Experimentally, unstrained SnNb2O6 (C2/c) has a band gap of 2.4 eV. DD-PBE0 predicts that SnNb2O6 (space group C2/c) (-4.5% biaxial strain in the (001) plane, other dimensions held) has a calculated band gap of 2.26 eV.

Experimentally, unstrained VO2 (monoclinic) has a band gap of 0.7 eV (semiconducting phase below 68 C). HSE06 predicts that paramontroseite VO2 (space group Pnma) (-2.4% biaxial strain in the (010) plane) (remark: doubtful) has a calculated band gap of 1.17 eV.

Experimentally, Au0.5Pt0.5 (alloy) has a band gap of 0 eV (metallic, no gap). r2SCAN+SOC gives PtAu (space group P$\bar{3}$m1) a calculated band gap of 0.00 eV.

DD-RSH-CAM predicts that Bi$_4$Se$_3$O$_4$ (space group Amm2) (-1.2% equibiaxial strain in (010)) has a calculated band gap of 1.20 eV.

HISS gives Hf$_2$TiSe$_6$ (space group C2/m) a calculated band gap of 1.00 eV.

HSE06 predicts that Sr3CaBr8 (space group I4/mmm) (-1.5% uniaxial strain along [001]) has a calculated band gap of 5.13 eV.

HSE06 predicts that TaNb$_2$Au$_3$ (space group P4/mmm) (fixed TaNb$_2$Rh$_3$ cell) has a calculated band gap of 0.00 eV.

Experimentally, unstrained Au3Cu (ordered L1_2, Pm-3m) has a band gap of 0 eV (metallic, no gap). PBEsol gives L12-ordered Au$_3$Cu (+2.4% [110]/[001] shear strain) a calculated band gap of 0.00 eV.

GW (G₀W₀@r2SCAN) gives Ag2CdSnBr6 (space group R3) a calculated band gap of 3.34 eV.

PBEsol gives CsAlSe$_3$ (space group Cc) (+1.6% equibiaxial strain in (001)) a calculated band gap of 1.72 eV.

PBEsol+D3(BJ) predicts that LiBeAs (space group P6$_3$mc) has a calculated band gap of 1.24 eV.

PBEsol+DMFT gives Li$_5$Ni (space group P$\bar{6}$2m) (fixed Li$_5$Pd cell) a calculated band gap of 0.00 eV.

In the lab, unstrained In (I4/mmm) shows a band gap of 0 eV (a metal, no gap). r2SCAN+SOC gives In (space group I4/mmm) (-0.8% uniaxial strain along [110]) a calculated band gap of 0.00 eV.

SCAN0 predicts that MgCd$_2$Hg$_2$Se$_5$ (space group I$\bar{4}$m2) has a calculated band gap of 1.65 eV.

SCAN0 predicts that CdZn$_2$Se$_3$ (space group P3m1) has a calculated band gap of 2.75 eV.

Experiment gives AgAlS2 (I-42d) a band gap of 3.13 eV (single crystal, room-temperature gap). HSE06 gives silver thioaluminate (space group R3m) a calculated band gap of 2.73 eV.